First-principles data

Li2Ba2WO6 (space group No. 166) was studied in HSE06, where its ΔH_f equals -2.5 eV atom⁻¹.

Within PBE, ZrNb2B6 (space group P6/mmm) is found to have a net spin moment of 0.0 μB per atom.

scheelite-type sodium periodate (compare: mixture) was studied in PBEsol, where its PBEsol equilibrium volume equals 14.01 Å^3/atom and its formation energy calculated with the PBEsol functional equals -0.672 eV atom⁻¹. Experiment gives NaIO4 (I41/a) a volume of 14.18 Å³/atom (diffraction) and a formation enthalpy of -429.3 kJ/mol (298.15 K).

Within r²SCAN+rVV10, Rb2LiMgCl5 (space group No. 123) is found to have a net spin moment of 0.0 μB per atom.

Within r2SCAN, SrAlF5 (space group P212121) is found to have a net spin moment of 0.0 μB per atom.

Tl2PbHfSe4 (space group C2/c) was studied in r²SCAN+rVV10, where its net spin moment equals 0.0 μB per atom.

CaCu3O4 (space group Pm-3n) was studied in r2SCAN, where its maximum spin polarization of the current over all directions equals 0.0 %, its largest altermagnetic splitting between spin-up and spin-down bands equals 0.00 eV, its average altermagnetic spin splitting equals 0.000 eV and its E(lowest non-altermagnetic order) − E(lowest altermagnetic order) equals -15.0 meV per magnetic atom.

Within r2SCAN, RbMgI2Br (space group P4/mbm) is found to have a ΔH_f of -1.5 eV atom⁻¹.

baddeleyite-type TiO2 (space group P21/c) was studied in r²SCANh, where its calculated minimum direct band gap equals 3.67 eV, its volumetric mass density equals 4.61 g/cm³ and its ΔE vs. competing phases equals 47 meV atom⁻¹. Measurements on it find a density of 4.72 g/cm³ (akaogiite). Measurements on TiO2 (anatase, I41/amd) find a smallest direct gap of 3.5 eV.

Within r²SCAN+rVV10, NaMo3S6 (space group No. 182) is found to have an average volume per atom of 20 Å^3/atom.

MoNBr2 (space group No. 40) was studied in r²SCAN+rVV10, where its ΔH_f equals -0.5 eV atom⁻¹.

Within r2SCAN, CaPb3S4 (space group No. 221) is found to have a volumetric mass density of 6.34 g/cm³, a ΔE vs. competing phases of 14 meV atom⁻¹ and an E_coh per atom of 3.89 eV atom⁻¹.

tetragonal barium tetrafluorostannate was studied in HSE06, where its calculated band gap equals 4.5 eV.

ErAuSb (space group No. 216) was studied in r²SCAN+rVV10, where its average volume per atom equals 25 Å^3/atom.

Li6CdS4 (space group No. 111) was studied in r²SCANh, where its average volume per atom equals 17 Å^3/atom.

Within spin-polarised G0W0 from HSE06, AgCoF3 (space group R-3c) (start: HSE06) is found to have a height of the lowest empty d state above the conduction band bottom from one-shot GW on top of HSE06 of 3.01 eV.

Within r²SCAN+U, CuMnVO4 (space group No. 63) is found to have an average volume per atom of 12 Å^3/atom. Experiment gives it a volume of 11.67 Å³/atom (293 K, diffraction).

TiTc2O6 (space group C2/m) was studied in r2SCAN, where its largest local moment equals 1.02 μB, its μ_0M_s equals 0.00 T and its lowest energy among non-FM spin configurations, referenced to FM equals -140.6 meV per magnetic atom.

Within HSE06, LaTaO4 (space group I41/a) is found to have a calculated band gap of 6.4 eV.

Within PBE, SrGaGeH (space group P3m1) is found to have an average volume per atom of 20 Å^3/atom.

Within r2SCAN, LiMn2CuAs2 (space group No. 115) is found to have a largest local moment of 3.98 μB, a μ_0M_s of 0.00 T and a lowest energy among non-FM spin configurations, referenced to FM of -403 meV per magnetic atom.

Within HSE06, SrSnSiO5 (space group No. 15) is found to have a calculated band gap of 5.1 eV.

SiB3O6 (space group No. 174) was studied in r2SCAN, where its ΔH_f equals -2.5 eV atom⁻¹.

TaSbO3 (space group C2/m) was studied in a Pourbaix diagram (r²SCAN+D4, with tabulated energies of ions and oxides), where its maximum percentage of non-O, non-H atoms lost to dissolution or gas evolution at pH 1 from −0.7 to 0.7 V equals 50 %, its volume ratio of oxygen-containing solid products to the parent phase at its least stable potential between −0.7 and 0.7 V at pH 1 equals 0.0 and its max. ΔG_pbx (pH 1, −0.7 to 0.7 V) equals 0.51 eV atom⁻¹.

KPbP (space group P63mc) was studied in HSE06, where its calculated minimum direct band gap equals 1.03 eV.

MgZn2P2 (space group No. 160) was studied in r²SCAN+rVV10, where its ΔH_f equals -0.4 eV atom⁻¹.

LiNiPd2 (space group No. 65) was studied in r2SCAN, where its largest local moment equals 0.84 μB, its μ_0M_s equals 0.25 T, its unsigned degree of spin polarisation at E_F equals 56 % and its lowest energy among non-FM spin configurations, referenced to FM equals 32.7 meV per magnetic atom.

Mn5Ga2O8 (space group No. 82) was studied in r²SCAN+U, where its volumetric mass density equals 4.50 g/cm³.

Ti2AgCd (space group No. 123) was studied in optB86b-vdW, where its volumetric mass density equals 7.56 g/cm³, its ΔE vs. competing phases equals 120 meV atom⁻¹ and its density of states at the Fermi level equals 1.30 per eV per atom.

Cs2PtAs2 (space group No. 63) (start: r²SCAN) was studied in GW (G0W0 from r²SCAN), where its calculated band gap equals 1.2 eV.

MgPdBr6 (space group No. 34) was studied in r²SCAN+rVV10, where its net spin moment equals 0.0 μB per atom.

Within r²SCAN+rVV10, BaCaY2Te5 (space group No. 63) is found to have a volumetric mass density of 5.28 g/cm³ and an E_coh per atom of 4.69 eV atom⁻¹.